Calculated properties

With r2SCAN+rVV10, we obtain for Rb2NaAgBr4 (Imma) an energy of formation of -1.51 eV per atom.
With r2SCAN, we obtain for intermetallic MgRuZn$_{2}$ (P4/mmm) a states at the Fermi level per eV per atom of its element (Ru 4d) of 0.97 and a states at the Fermi level per eV per atom of its element (Zn 3d) of 0.009.
Experimentally, Ag2Ta4O11 (R-3c) has a band gap of 3.9 eV (powder). Calculations on Ag$_{2}$Ta$_{4}$O$_{11}$ (silver tantalum oxide) (R-3c) with r2SCAN + SOC yield a r2SCAN gap with the coupling of 2.85 eV.
With r2SCAN, we obtain for Rh$_{4}$Sr$_{2}$Ge$_{3}$Sb (P-4m2) a unscreened plasma energy of free electrons of 3.59 eV, a least unscreened plasma energy over polarisations of 2.11 eV, a lowest plasmon of 14.71 eV, a plasmonic quality −ε1/ε2 at 633 nm of 0.63, a sunlight absorbed by an opaque piece of 40 % and a daylight through a 10 nm film of 38 %.
With r2SCAN+rVV10, we obtain for Rb2LaPaTe4 (P2/m) an energy of formation of -1.43 eV per atom.
Calculations on intermetallic HfMnNiAl$_{5}$ (I4mm) with r2SCAN yield a reflectance (450 nm) of 50 %, a reflectance (550 nm) of 54 %, a reflectance (633 nm) of 57 % and a reflectance (650 nm) of 57 %.
Calculations on Mn$_{3}$Y$_{2}$Sb$_{3}$O$_{14}$ (C2/m) with HSE06 yield a computed band gap of 2.81 eV.
With r2SCAN+rVV10, we obtain for MgMnGa4Se8 (P-4) an electrons per atom (filled shells, Mn 3d) of 5.3, a band centre from the valence band top (filled shells, Mn 3d) of -2.51 eV, an electrons per atom (filled shells, Ga 4s) of 1.0, a band centre from the valence band top (filled shells, Ga 4s) of -7.07 eV, an electrons per atom (filled shells, Ga 4p) of 1.7 and an electrons per atom (filled shells, Se 4p) of 4.6.
With r2SCAN+rVV10, we obtain for LaS (P63/mmc) a plasma frequency of 1.40 eV, a rms Fermi velocity of 3.35 ×10⁵ m/s, a resistivity times mean free path of 92.4 ×10⁻¹⁶ Ω m², a lowest plasma frequency of 1.36 eV, a highest plasma frequency of 1.48 eV and a resistivity times mean free path along best axis of 78.0 ×10⁻¹⁶ Ω m².
With r2SCAN, we obtain for Ca$_{2}$MgPuO$_{6}$ (calcium magnesium plutonium oxide) (P2$_{1}$/c) a mean electron mass of 12.00 electron masses.
Calculations on intermetallic La$_{6}$CoRuIn$_{2}$ (Fm-3m) with r2SCAN yield an energy of formation of -0.36 eV per atom.
Calculations on intermetallic MoGaAl (P1) with r2SCAN yield a mean interband ε2 from 800 to 2500 nm of 30.